First-principles data

Compound, Space group, Case, Method, Remark, Result, experiment
Hf2NbN3, Immm, "neutral Hf vacancy, 30-atom cell", PBEsol, -, density of states within about 0.4 eV of the Fermi energy 0.325 states/eV per atom, -
In(001) slab, "Im-3m, no. 229", 11.2 Å thick, PBEsol, -, vacuum work function 3.9 eV, In (I4/mmm): work function 4.12 eV
IrNiSi2, "Pmc21, no. 26", -, PBE, -, average volume per atom 13 Å3/atom, -
chalcopyrite CuInS2(110) slab, -, 5.9 Å thick, PBE+D3, doubtful: it includes the strain energy of another functional's geometry, specific surface energy 0.7 J/m^2, -
HfMoN2, "P-6m2, no. 187", -, PET-OMAD-S (machine-learned potential), without LO-TO splitting, highest optical phonon frequency at Γ 577 cm-1, -
IrCoAl2, -, "(110)-oriented slab, ≈8 Å thick, Al → Ag substitution at the outermost Al sites", r2SCAN, doubtful, vacuum work function 4.7 eV, -
Mg3AsSb, "Pmm2, no. 25", -, PET-OMat-S (machine-learned potential), -, isotropic shear modulus μ (Hill approximation) 21.85 GPa; VRH-averaged elastic modulus E 55.19 GPa; Voigt-Reuss-Hill Poisson ratio ν_VRH 0.263, -
TiSiC2, P3m1, "(11-20) surface, 4.9 Å film", PET-MAD-S 1.6 (machine-learned potential), -, specific surface energy 2.2 J/m^2, -
MgCd3O4, "Pm-3m, no. 221", -, PBE+D3, -, average volume per atom 13 Å3/atom, -
MoFeP(100) slab, "Pnma, no. 62", 11.7 Å thick, LDA, doubtful, vacuum work function 5.0 eV, -
SnSSe, -, free-standing 2D crystal, PBE, -, a 3.784 angstrom; average nearest-neighbour interatomic distance 2.657 angstrom; out-of-plane distance between the outermost atoms 3.074 angstrom; average distance from Sn to its 6 nearest neighbors 2.672 angstrom, -
Sr2MgB2O6, "C2/m, no. 12", "germanium-on-boron substitution, doped with 25% germanium", PBE+D3, -, M_tot per cell 1 μ_B; max. atomic spin moment m_s 0.362 μ_B, -
SnGeSi4, Cm, "In substituting for Si (site 3 of 8), 1 in 24", PBEsol, doubtful, density of states within about 0.4 eV of the Fermi energy 0.105 states/eV per atom, -
AgCuAl2(100) slab, "Imm2, no. 44", 5.8 Å thick, PBE, -, specific surface energy 0.9 J/m^2, -
OsSbS, "P21/c, no. 14", -, PBEsol, -, heat of formation -0.3 eV/atom, -
ZnIn2, "I4/mcm, no. 140", "cadmium-on-zinc substitution, doped with 12.5% cadmium", PBEsol, -, relative change in volume per atom 1.887 %, -
MnCo4Ni3, "P-4m2, no. 115", "neutral nickel-on-manganese antisite, 32 atoms per supercell", PBEsol, -, density of states within about 0.4 eV of the Fermi energy 1.242 states/eV per atom; spin polarization near the Fermi level -38.35 %; M_tot per cell 42.11 μ_B; max. atomic spin moment m_s 2.701 μ_B, -
low quartz (SiO2), -, "(10-10) face, 5.7 Å thick", LDA, doubtful: it includes the strain energy of another functional's geometry, specific surface energy 2.2 J/m^2, "surface energy 1.03 J/m² (quartz, single crystal, (10-10) face, fracture surface energy)"
In3Ga2AlP6, "P3m1, no. 156", -, GFN1-xTB (tight binding), -, elastic tensor component C44 27.18 GPa; Voigt-Reuss-Hill Poisson ratio ν_VRH 0.314; empirical-model Hv 4.508 GPa, -
Au3AsS3, R3c, -, PBEsol, doubtful, CBM effective mass 0.30 mₑ, -
columbite TiO2, -, -, PBEsol, -, average volume per atom 10 Å3/atom, TiO2 (P42/mnm): volume 10.39 Å³/atom (diffraction)
strontiofluorite (SrF2), -, "sodium-on-strontium substitution, 1 in every 8 substituted", HSE06, -, calculated largest E_g near the Fermi energy 8.285 eV; M_tot per cell 1 μ_B; max. atomic spin moment m_s 0.110 μ_B, -
Cr2S3, "R-3, no. 148", "neutral chromium vacancy defect (site 3 of 3), 30 atoms per supercell", r2SCAN+rVV10, "doubtful: the moment doesn't fit the electron count, so bands are partly filled on this k-mesh", M_tot per cell 1.586 μ_B; max. atomic spin moment m_s 2.445 μ_B, -
YPdGe(110) slab, "F-43m, no. 216", 9.1 Å thick, PBE, -, vacuum work function 3.2 eV, -
ilmenite NaNbO3, -, -, PBEsol+D3(BJ)-ATM, -, elastic tensor component C44 31.83 GPa; Voigt-Reuss-Hill Poisson ratio ν_VRH 0.294; longitudinal wave speed c_L in a polycrystal 5.804 km s⁻¹; S-wave velocity of the polycrystalline material 3.137 km s⁻¹; θ_D from elastic constants 449.8 K, -
MnRh, "Pm-3m, no. 221", -, PBEsol, -, a 2.988 angstrom; density 9.829 g/cm^3; average nearest-neighbour interatomic distance 2.587 angstrom; average distance from Mn to its 8 nearest neighbors 2.587 angstrom, a = 3.044 Å
Ge3C, "P3m1, no. 156", -, PBEsol, -, a 3.602 angstrom; c lattice constant 12.21 angstrom, -
B20 MnSi(001) slab, -, 4.5 Å thick, PBEsol, -, density of states within about 0.2 eV of the Fermi energy 0.657 states/eV per atom; spin polarization near the Fermi level -21.14 %; max. atomic spin moment m_s 2.829 μ_B, -
W2MoTaN4, P3m1, "(11-20) surface, 4.3 Å film", PBEsol, doubtful: it includes the strain energy of another functional's geometry, specific surface energy 3.0 J/m^2, -
In2AlAs3(100) slab, "Imm2, no. 44", 8.4 Å thick, PBEsol, -, calculated lowest direct bandgap 1.159 eV, -
CoNiSi4, "C2/m, no. 12", "neutral silicon-on-cobalt antisite, 36 atoms per supercell", r2SCAN, -, density of states within about 0.4 eV of the Fermi energy 0.253 states/eV per atom, -
Nb2WMo2(110) slab, "C2/m, no. 12", 8.5 Å thick, revPBE, doubtful: it includes the strain energy of another functional's geometry, specific surface energy 2.7 J/m^2, -